Computed values

formula	symmetry	functional	result	experimental value
BeCdZn$_2$Se$_4$	Cm	mBJ	calculated minimum direct energy gap 2.631 eV	-
CsRbLi2Te2	P4mm	r²SCAN	volume per atom 34.3 Å3/atom	-
BaAuSiGe2	I4mm	r²SCAN	ab-plane electron-phonon resistivity at 300 K 14.99 micro-ohm cm; ρ$_c$ (phonon-limited, 300 K) 69.33 micro-ohm cm; electron-phonon coupling constant λ 0.425; electronic mean free path ℓ at 300 K 9.825 nm	-
Zr$_2$Co	I4/mcm	HSE03	volume per atom 18.3 Å3/atom	volume = 18.62 Å³/atom (diffraction)